Calculations on ScVAlC in P-6m2 (-1% uniaxial strain along [11-20]) with PET-OMat-S (machine-learned potential) yield a volume of 14.3 Å³ per atom.
Measurements on unstrained MgO (Fm-3m) find a volume of 9.31 Å³/atom (296 K, diffraction). With rigid-ion Morse (force field), we obtain for MgO in Fm-3m (+1.2% biaxial strain in the (001) plane) a volume of 9.7 Å³ per atom.
When unstrained KLiSe (P4/nmm) is measured, the volume is 24.62 Å³/atom (diffraction). With PET-OMat-S (machine-learned potential), we obtain for KLiSe in No. 129 (uniaxial strain ε = -0.8% along [100]) a volume of 24.8 Å³ per atom.
Calculations on NbMoPt2 in No. 6 with r2SCAN yield a volume of 15.8 Å³ per atom.
Calculations on Pb2FeTaO6 (lead iron tantalate) in No. 123 (+2.4% biaxial strain parallel to (001)) with PET-OMat-S (machine-learned potential) (remark: not the ground state) yield a volume of 13.6 Å³ per atom.
Calculations on HfCSi in No. 43 (at p = 1.5 GPa) with PBE yield a volume of 13.8 Å³ per atom.
In the lab, AlSb (F-43m) shows a volume of 28.86 Å³/atom (diffraction). With LDA, we obtain for AlSb (aluminum antimonide) in No. 205 a volume of 25.8 Å³ per atom.
Calculations on BiSbTe3 in No. 9 with PBE yield a volume of 35.7 Å³ per atom.
Calculations on InGaAs2 in No. 8 (uniaxial strain ε = -2.4% along [100]) with MACE-MPA-0 (machine-learned potential) yield a volume of 26.5 Å³ per atom.
With LDA, we obtain for InLiO in P4/mmm a volume of 12.7 Å³ per atom.
Measurements on WN (P-6m2) find a volume of 10.23 Å³/atom (diffraction). Calculations on WN (tungsten mononitride) in No. 186 with PET-OMAD-S (machine-learned potential) yield a volume of 11.5 Å³ per atom.
With PBEsol, we obtain for Zr2NbN3 in P-3m1 (-2% biaxial strain in the (0001) plane) a volume of 11.1 Å³ per atom.
Experiment gives CuInTe2 (I-42d) a volume of 29.33 Å³/atom (diffraction). Calculations on CuInTe2 (copper indium telluride) in No. 12 with MACE-MPA-0 (machine-learned potential) yield a volume of 25.4 Å³ per atom.
When TiO (Fm-3m) at ambient pressure is measured, the volume is 9.11 Å³/atom (diffraction). With LDA, we obtain for TiO (titanium monoxide) in No. 131 (at p = 10 GPa) a volume of 11.2 Å³ per atom.
With PBE, we obtain for SnSiGe2 in No. 156 (+0.8% biaxial strain parallel to (0001)) a volume of 26.2 Å³ per atom.
Calculations on Pb3Zr2O7 in No. 139 (at p = 6 GPa) with PBEsol yield a volume of 14.4 Å³ per atom.